DFT results

crystal & space group & system & method & V/N [Å³/atom] & experimental value \\
\hline
MoHf & Fd-3m, cubic & - & HISS & 18 & - \\
Sn$_{2}$ZrHfSe$_{8}$ & P-1, triclinic & - & r2SCAN+D3(BJ) & 26 & - \\
Al$_{3}$In$_{5}$As$_{8}$ & R3m, rhombohedral & - & PET-MAD-S 1.6 (machine-learned potential) & 26 & - \\
Zn$_{2}$Cd$_{3}$STe$_{4}$ & Cm, monoclinic & -3.6% biaxial strain in the (010) plane & Stillinger-Weber (force field) & 28 & - \\
Ta3Mo2WB6 & C2 & - & MS0 & 11 & - \\
TaCu3Zn2 & P4/mmm & - & HISS & 14 & - \\
InAlAu$_{2}$Pd$_{8}$ & P-1, triclinic & - & MACE-MPA-0 (machine-learned potential) & 16 & - \\
InB3N4 & P-43m & +1% biaxial strain in the (111) plane & GFN1-xTB (tight binding) & 8 & - \\
Zn$_{6}$Cu & Fm-3m, cubic & - & vdW-DF-cx & 15 & - \\
CaSn2 & P-3m1 & - & SG4 & 29 & - \\
Sn$_{3}$C$_{2}$Si$_{3}$ & P3m1, trigonal & - & r2SCAN & 18 & - \\
Ag$_{2}$LiMg$_{4}$ & R-3m, rhombohedral & - & PBEsol & 20 & - \\
CuLi$_{4}$NCl$_{2}$ & Immm, orthorhombic & - & r2SCAN & 16 & - \\
BiSr$_{2}$SbO$_{6}$ & R-3, rhombohedral & - & SCAN+rVV10 & 15 & - \\
SiGe & Pmma, orthorhombic & at 2 GPa & r2SCAN & 21 & - \\
In$_{2}$AgNiPd & P3m1, trigonal & at 8 GPa & r2SCAN & 17 & - \\
CuTiZr$_{4}$ & P4/mmm, tetragonal & - & optB88-vdW & 20 & - \\
AlSc$_{2}$N$_{3}$ & C2/m, monoclinic & - & PET-OMAD-S (machine-learned potential) & 10 & - \\
Zr$_{2}$YMgC & P4/mmm, tetragonal & - & SCAN & 21 & - \\
MgGa2SnN4 & Pmm2 & - & r2SCAN & 13 & - \\
Mo$_{2}$TiWC$_{4}$ & Pmm2, orthorhombic & - & SevenNet-0 (machine-learned potential) & 11 & - \\
Sn4SeTe3 & P4/mmm & - & PET-OMAD-S (machine-learned potential) & 30 & - \\
ZnHgCd$_{2}$Te$_{4}$ & P-4m2, tetragonal & - & PBEsol & 33 & - \\
Al4AsSb3 & P3m1 & - & PET-OMat-S (machine-learned potential) & 29 & - \\
W$_{2}$NbHfC$_{4}$ & Cmmm, orthorhombic & - & optB88-vdW & 11 & - \\
HgSn$_{2}$PbTe$_{4}$ & P2/m, monoclinic & - & PET-OMat-S (machine-learned potential) & 33 & - \\
Cu$_{2}$Ge & Fm-3m, cubic & - & WC & 15 & - \\
Mg$_{2}$SSe & I-42d, tetragonal & - & r2SCAN & 24 & - \\
rhombohedral aluminum carbide & - & -1.5% uniaxial strain along [1-100] & r2SCAN & 11 & unstrained Al4C3 (R-3m): volume = 11.42 Å³/atom (diffraction) \\
Pd5Cd & P4/mmm & - & PET-OMat-S (machine-learned potential) & 16 & - \\
AuRhLa$_{2}$ & Amm2, orthorhombic & - & PBEsol & 25 & - \\
Si$_{5}$Ge & P2$_{1}$, monoclinic & - & r2SCAN & 19 & - \\